Simulation summary

crystal  symmetry  theory  remark  result  experiment
LiCaFeF₆  P312  r2SCAN+U  -  net spin moment 0.56 μB per atom  -
CuSi₂N₃  Cmc2₁  r2SCANh  -  cell volume per atom 9.9 Å^3/atom  -
MnTa2NbS8  Pmm2  r2SCAN+rVV10  -  density ρ 5.55 g cm⁻³; formation energy with respect to competing phases 69 meV per atom; cohesive energy 5.35 eV per atom; total DOS at the Fermi energy 0.42 per eV per atom  -
TlSrScF₆  F4̄3m  r2SCAN0  -  calculated direct gap E_g^dir 7.95 eV; density ρ 4.40 g cm⁻³; formation energy with respect to competing phases 59 meV per atom  -
GdTiMoN4  Cmc21  r2SCAN meta-GGA  -  net spin moment 1.00 μB per atom  -
Zr₅Ge₃Si  P6₃/mcm  r2SCAN meta-GGA  -  gravimetric H₂ uptake in the first step 0.07 %  -
Li5SmPb2  I41/amd  r2SCAN meta-GGA  -  density ρ 6.18 g cm⁻³; total DOS at the Fermi energy 0.059 per eV per atom  -
LiLuCr2O8  I-4  r2SCAN meta-GGA  -  cell volume per atom 11.2 Å^3/atom  -
LuS₂  P2₁/c  DFT (PBE)  -  calculated direct gap E_g^dir 1.37 eV  -
CaLa2Te4  R-3m  DFT (PBE)  -  net spin moment 0.00 μB per atom  -
Mg2ScCr3O8  C2  r2SCAN+U  -  maximum local magnetic moment 2.45 μB; saturation magnetic polarisation J_s 0.00 T; energy gain of the FM state over the most stable alternative spin configuration -17 meV per magnetic atom  -
Li2Mg2Te3  Immm  DFT (PBE)  -  density ρ 3.60 g cm⁻³; formation energy with respect to competing phases 111 meV per atom; cohesive energy 2.76 eV per atom  -
Li11Co6O18  P1  r2SCAN+U  the magnetic order is undecided  net spin moment 0.09 μB per atom  -
Ge₂AsS₂  R3m  DFT (PBE)  -  net spin moment 0.00 μB per atom  -
Ca₇Zr₃Sb₂O₁₈  P3  r2SCAN meta-GGA  -  ΔE_f -3.09 eV per atom  -
CaMn₄O₅  I4/m  r2SCAN+U  -  maximum local magnetic moment 4.20 μB; saturation magnetic polarisation J_s 0.00 T; energy gain of the FM state over the most stable alternative spin configuration -50 meV per magnetic atom  -
Ti₃Ni₃BeSi₂  P6̄2m  r2SCAN meta-GGA  -  density ρ 5.69 g cm⁻³; formation energy with respect to competing phases 33 meV per atom; cohesive energy 5.26 eV per atom; total DOS at the Fermi energy 0.72 per eV per atom  -
Ti5Sn2Se12  C2/m  r2SCAN+rVV10  -  ΔE_f -1.09 eV per atom  -
anhydrite II (CaSO₄)  -  G0W0@r2SCAN  -  minimum over k of E_c(k) − E_v(k) in r2SCAN-based G0W0 10.24 eV; energy difference between the lowest direct and fundamental quasiparticle gaps (G₀W₀, r²SCAN starting point) 0.52 eV  -
Li₃BaMg  I4mm  r2SCAN meta-GGA  -  net spin moment 0.00 μB per atom  -
Tl₃Bi₂O₄I₃  P4/mmm  HSE06 hybrid DFT  -  calculated direct gap E_g^dir 2.24 eV  -
KVCl3  P63/mmc  r2SCAN+U  -  net spin moment 0.00 μB per atom  -
Ba₆V₂W₂O₁₇  P6₃/mmc  HSE06 hybrid DFT  -  calculated direct gap E_g^dir 4.91 eV  -
Rb₄Au₉  R3̄m  r2SCAN meta-GGA  -  ΔE_f -0.26 eV per atom  -
NaCdPb₂  I4/mmm  DFT-LDA  -  net spin moment 0.00 μB per atom  -
Tl₂HgSe₄  Cmc2₁  r2SCAN+rVV10  -  net spin moment 0.00 μB per atom  -
CH₃NCl₅  P3̄  r2SCAN+D4  -  density ρ 1.79 g cm⁻³; formation energy with respect to competing phases 125 meV per atom  -
Ba2LaTaO6  P21/c  HSE06 hybrid DFT  -  ΔE_f -3.19 eV per atom  -
O3-LiCrO₂  -  r2SCANh  -  calculated direct gap E_g^dir 4.44 eV; density ρ 4.37 g cm⁻³  -
Mn₅As₃  P6₃/mcm  r2SCAN meta-GGA  -  density ρ 6.31 g cm⁻³; cohesive energy 3.38 eV per atom; total DOS at the Fermi energy 0.17 per eV per atom  -
erniggliite (Tl₂SnAs₂S₆)  -  HSE06 hybrid DFT  -  calculated bandgap energy 1.67 eV  band gap = 1.68 eV (powder, diffuse reflectance)
Au(AsF₆)F₂  P1̄  r2SCAN+D4  -  net spin moment 0.00 μB per atom  -